With r²SCAN, we obtain for Y5GeTe4 (space group I4/m) a calculated band-gap energy of 0.00 eV.

Calculations on HfTa5Ir10 (space group P2/m) with HSE yield a calculated band-gap energy of 0.00 eV.

With PBEsol+DMFT, we obtain for the Fe2Sb3(10-11) surface (space group R-3c) (5.2 Å slab) a calculated band-gap energy of 0.00 eV.

Calculations on the Ga5P2Sb3(11-20) surface (space group R3m) (6.2 Å slab) with HSE yield a calculated band-gap energy of 0.74 eV. Experiment gives GaP0.40Sb0.60 (alloy, zinc blende, F-43m) a band gap of 1.04 eV (film, 300 K, spectroscopic ellipsometry).

Calculations on the MgHfZrAg(110) surface (space group P4mm) (8.9 Å slab) with HSE yield a calculated band-gap energy of 0.00 eV.

With GGA-PBEsol, we obtain for YFe2BSi (space group I4mm) (remark: doubtful: it relaxed to a cell whose proportions differ from the given one's by over 8%) a calculated band-gap energy of 0.00 eV.

Calculations on the BaAg2SiSe2Te2(110) surface (space group Fmm2) (3.6 Å slab) with HSE yield a calculated band-gap energy of 2.48 eV.

Calculations on the (110) surface of HfZr3CN3 (space group P4mm) (11.4 Å film) with HSE yield a calculated band-gap energy of 0.00 eV.

Calculations on MnFe3CoNi (space group P4mm) with GGA-PBEsol (remark: doubtful) yield a calculated band-gap energy of 0.00 eV.

Calculations on Hf4AuGeN2 (space group P-6m2) with GGA-PBEsol yield a calculated band-gap energy of 0.00 eV.

With HSE, we obtain for the CaInAs(110) surface (space group P4/nmm) (11.7 Å slab) a calculated band-gap energy of 0.00 eV.

Calculations on a free-standing 2D crystal of WReS4 (space group Pmmn) (2 layers thick) with r²SCAN yield a calculated band-gap energy of 0.00 eV.